Simulation summary

| formula | space group | system | observed | method | remark | result |
|---|---|---|---|---|---|---|
| hexagonal NZr | #194 | on the lattice of NbN | - | MACE-MPA-0 (machine-learned potential) | - | lowest optical phonon at the zone centre (negative if imaginary) 221.2 cm⁻¹ |
| tetragonal Cd2MgO4Sn | #99 | - | - | GGA-PBE | - | density 5.849 g/cm³; mean distance to the nearest neighbour 2.158 Å; lattice constant a 4.013 Å; lattice constant c 7.611 Å; mean distance from the Mg site to its 4 nearest neighbours 2.008 Å |
| orthorhombic O4TiV | #31 | - | - | HSE | - | largest spin moment on one atom 0.818 μB |
| tetragonal ordered Hf0.25Zr0.75O2 | #111 | - | - | TASK | - | mean electron mass 0.91 m_e |
| rhombohedral CoNi2RuSi8 | #160 | at 6 GPa | - | PW91 | - | computed band gap 0.00 eV |
| monoclinic ordered MoSe1.25Te0.75 | #6 | -1% biaxial strain in the (001) plane | - | r2SCAN+D3(BJ)-ATM | - | lowest optical phonon at the zone centre (negative if imaginary) 22.21 cm⁻¹ |
| NbC | P63/mmc | - | NbC (fcc, Fm-3m): Poisson's ratio 0.21 | GGA-PBE | - | elastic constant C13 176.8 GPa; elastic constant C33 548.9 GPa; elastic constant C44 84.73 GPa; Poisson's ratio (Hill average) 0.302; longitudinal speed of sound in a polycrystal 7.839 km/s; transverse speed of sound in a polycrystal 4.172 km/s |
| rhombohedral ordered Mg0.5Cd0.5Se | #160 | +0.5% biaxial strain in the (10-10) plane | - | PBE0@PBE | - | computed smallest direct gap 2.697 eV |
| InAl2N3 | Immm | - | - | GGA-PBEsol | - | mean electronic relative permittivity 6.459; long-wavelength refractive index (mean over directions) 2.542 |
| rhombohedral GeSSeSn | #160 | - | - | LDA | - | lowest optical phonon at the zone centre (negative if imaginary) 67.40 cm⁻¹ |
| Ga4PSb3 | Amm2 | - | - | LDA | doubtful: it includes the strain energy of another functional's geometry | energy of formation -0.14 eV/atom |
| trigonal S6Ti2Zr | #164 | - | - | r²SCAN | - | mean electron mass 0.65 m_e |
| LiNbO3-type LiO3Ta | - | - | a = 5.152, c = 13.777 Å (ferroelectric R3c, 300 K, hexagonal setting, powder XRD), density 7.45 g/cm³ (trigonal, single crystal, 298 K) | GGA-PBE | - | lattice constant a 5.193 Å; lattice constant c 13.93 Å; density 7.226 g/cm³; mean distance to the nearest neighbour 1.956 Å; shortest distance from Li to its first shell of neighbours 2.063 Å; longest distance from Li to its first shell of neighbours 2.314 Å |
| CsReS4 | I41/amd | - | - | GGA-PBE | without LO-TO splitting | top optical phonon 503 cm-1 |
| marcasite FeS2 | #58 | - | volume 13.61 Å³/atom (diffraction) | r2SCAN+SOC | - | volume 13.5 Å³/atom |
| tetragonal K2NbO6Ta | #123 | at 8 GPa | - | GGA-PBEsol | - | change in volume -3.663 % |
| 2H-Se2W | - | -1% uniaxial strain along [1-100] | - | PBE+D3(BJ) | doubtful | mean electron mass 0.43 m_e |
| monoclinic Cr8FeMg3O16 | #8 | - | - | PBE+U | - | net moment 0.14 μB/atom |
| triclinic HfSe8W3 | #1 | - | - | GFN1-xTB (tight binding) | - | bulk modulus 42 GPa |
| rhombohedral Al2LaO6Sc | #146 | - | - | MACE-MPA-0+D3(BJ) (machine-learned potential) | without LO-TO splitting | top optical phonon 739 cm-1 |
| rock-salt KBr | Fm-3m | - | electron mass 0.7 m_e (polaron mass, low temperature, cyclotron resonance) | WC | - | mean electron mass 0.38 m_e |
| orthorhombic NbOTe | #65 | - | - | SevenNet-0 (machine-learned potential) | without LO-TO splitting | top optical phonon 524 cm-1 |
| hexagonal O3ScY | #194 | -0.8% uniaxial strain along [1-100] | - | GGA-PBE | - | computed smallest direct gap 3.213 eV |
| trigonal PdSeTe | #156 | +2% biaxial strain in the (11-20) plane, other dimensions held | - | rev-vdW-DF2 | - | density of states within about 0.2 eV of the Fermi level 0.490 states/eV per atom; energy relative to the unstrained cell 6.868 meV/atom; mean in-plane stress, positive in tension 2.294 GPa |